At the strained cells' stresses (r2SCAN) level, MgCd$_2$O$_3$ in P$\bar{3}$m1 (temperature: 300, bands: hse06, carriers: holes, doping: 19) shows a P-wave modulus (AMSET input) of 240 GPa.
At the r2SCAN+U level, Cu$_2$NiO$_4$ in C2/c shows a volume per atom of 10 Å³/atom.
According to r2SCAN's bands fitted to HSE06's (with spin-orbit coupling), Cs$_4$Ti$_3$S$_{14}$ in C2/c has a HSE06+SOC band gap of the bands used (negative for band overlap) of 2.28 eV.
At the DFT-r2SCAN level, LiEuSn in P$\bar{6}$m2 shows a formation enthalpy of -0.7 eV/atom.
According to DFT-r2SCAN, CrTiTe$_4$ in C2/m has a spectral width of the hyperbolic region of 0.00 eV, a C* (CIE L*C*h) of 3, a L* value of 68, a CIELAB red–green component of 3, a b* (yellowness/blueness) of 2 and a smallest principal plasma frequency ħω_p of 2.15 eV.
According to r2SCANh, Sc$_2$MoO$_6$ in P4$_2$/mnm has a calculated direct band gap of 2.93 eV, a calculated band-gap energy (incl. SOC) of 2.91 eV, a density of 4.49 g/cc and an energy relative to competing phases of 56 meV atom⁻¹.
At the r2SCAN+rVV10 level, Pb$_3$O$_2$Se(100) in Cmcm shows a specific surface energy of 0.3 J/m^2.
According to B3LYP, CuAlSeS in I2$_1$2$_1$2$_1$ has a magnetic moment per atom of 0.0 μB/atom.
At the Boltzmann equation in the hybrid HSE06 level, Cu$_2$HgGeSeS$_3$ in Cm (temperature: 300) shows an average κ$_L$ at 300 K (HSE06, BTE) of 2.04 W m-1 K-1, a HSE06 Boltzmann-transport lattice thermal conductivity κ$_l$ along the poorest-conducting direction at 300 K of 1.49 W m-1 K-1, a κ$_{ph}$ anisotropy ratio (max/min, 300 K, HSE06-BTE) of 1.65, an average phonon linewidth as a percentage of frequency at 300 K from a BTE calculation at the HSE06 level of 3.60 % and a wave-like tunneling fraction of κ$_L$ at 300 K from the Boltzmann transport equation with HSE06 of 5.06 %.
At the DFT-PBEsol level, Sc$_7$Ga$_2$Te$_2$ in C2/m shows a density of 4.90 g/cc, an energy relative to competing phases of 28 meV atom⁻¹ and an electronic density of states at the Fermi level N(E$_F$) of 1.13 per eV per atom.
According to DFT-r2SCAN, ZnSc$_2$O$_4$ spinel(311) has a specific surface energy of 1.5 J/m^2.
According to DFT-r2SCAN, LiNb$_{10}$O$_{18}$ in P2$_1$/c has a calculated band gap of 0.0 eV.
At the DFT-HSE06 level, Sr$_2$PdO$_3$ in Immm shows a valence-band N$_v$*K* at the HSE06 level of 6.7, a hole mass m$_h$ along the lowest-mass direction with the HSE06 hybrid functional of 0.60 m_0, a min[E$_{VB1}$(k) − E$_{VB2}$(k)] for the top two valence bands near the VBM (HSE06) of 0.13 eV, an assured hole complexity factor calculated with the HSE06 hybrid functional of 4.7 and an assured DOS mass m$_d$* for holes from HSE06 of 4.92 m_0.
Experiment gives Mn3Ge (P63/mmc) a bulk modulus of 65.9 GPa (hexagonal kagome, antiferromagnetic, single crystal, 300 K, resonant ultrasound spectroscopy). At the DFT-r2SCAN level, hexagonal Mn$_3$Ge shows a bulk elastic modulus of 70 GPa.
According to r2SCAN+U, a (11$\bar{1}$)-oriented surface of fingerite (Cu$_{11}$V$_6$O$_{26}$) has a specific surface energy of 0.9 J/m^2.
At the G0W0@r2SCAN level, MgNi$_2$Sn in Fm$\bar{3}$m shows an inelastic lifetime τ of 2 eV electrons in the G0W0 approximation of 9.1 fs, an electron λ$_{inel}$ (2 eV, G₀W₀) of 6.9 nm, an electron λ$_{inel}$ (5 eV, G₀W₀) of 3.2 nm, a quasihole lifetime at 2 eV from one-shot GW of 2.7 fs and a hole λ$_{inel}$ (2 eV, G₀W₀) of 0.323 nm.